First-principles data

alpha-quartz GeO2 (P3121) by r²SCAN (remark: without LO-TO splitting) -> highest-frequency Γ mode without LO–TO splitting 938 1/cm [measured: highest zone-centre phonon = 960 cm⁻¹ (Raman)]
FeO (Fm-3m), started as I4/mmm by MACE-MPA-0 (machine-learned potential) -> cell volume per atom 11.1 A^3/atom [measured: volume = 10.12 Å³/atom (298 K, diffraction)]
Mo (Im-3m) by GGA-PBE -> cell volume per atom 15.8 A^3/atom [measured: volume = 15.57 Å³/atom (diffraction)]
TiWRu3Ni3 (Pmm2), +3% biaxial strain in the (100) plane by GGA-PBEsol -> mean density of states in a window of roughly ±0.2 eV centred on E_F 0.970 states/eV per atom, strain energy per atom 18.99 meV/atom, mean biaxial stress (tension positive) 7.200 GPa
CdZnGa4O8 (F-43m) by vdW-DF2 -> theoretical minimum direct band gap 1.873 eV
Na2SO4-V, +3% biaxial strain in the (001) plane by WC -> electron effective mass 0.52 mₑ
Co3Pd (R-3m), -3% biaxial strain in the (0001) plane by GGA-PBEsol -> unit cell dimension a 2.480 Å, lattice parameter c 25.11 Å, ρ_calc 10.55 g/cm^3, average nearest-neighbor distance ⟨d_NN⟩ 2.443 Å, shortest Pd nearest-neighbour distance 2.480 Å, longest Pd bond length in the first coordination shell 2.642 Å
Ga4TeSe3 (P3m1) by r²SCAN+rVV10 -> electron effective mass 0.12 mₑ
Na2H3CO4F (P21/m), +2% biaxial strain in the (010) plane, other dimensions held by r²SCAN -> electron effective mass 0.58 mₑ
TiIr3Al8 (Cmmm) by GGA-PBEsol -> E_form -0.46 eV atom⁻¹
NiIn2Bi2 (I4mm) by r²SCAN -> theoretical energy gap 0.00 eV
TiSn3S4Se4 (P3m1), -1.5% biaxial strain in the (0001) plane by PBE+D3(BJ) -> strain energy per atom 4.826 meV/atom, mean biaxial stress (tension positive) -2.195 GPa
La5N4P (C2/m) by PET-MAD-S 1.6 (machine-learned potential) -> compression modulus 95 GPa
MgNiO2 (R-3m) by r²SCAN (remark: without LO-TO splitting) -> highest-frequency Γ mode without LO–TO splitting 567 1/cm
Pb3Ti2SnO9 (Cm), +4.5% shear strain between [001] and [010] by optB86b-vdW -> harmonic average of the effective mass of holes over crystal directions 0.574 mₑ
natroxalate (NaCO2), +0.5% uniaxial strain along [010] by WC -> strain energy per atom 0.075 meV/atom, σ (uniaxial, tension positive) 0.404 GPa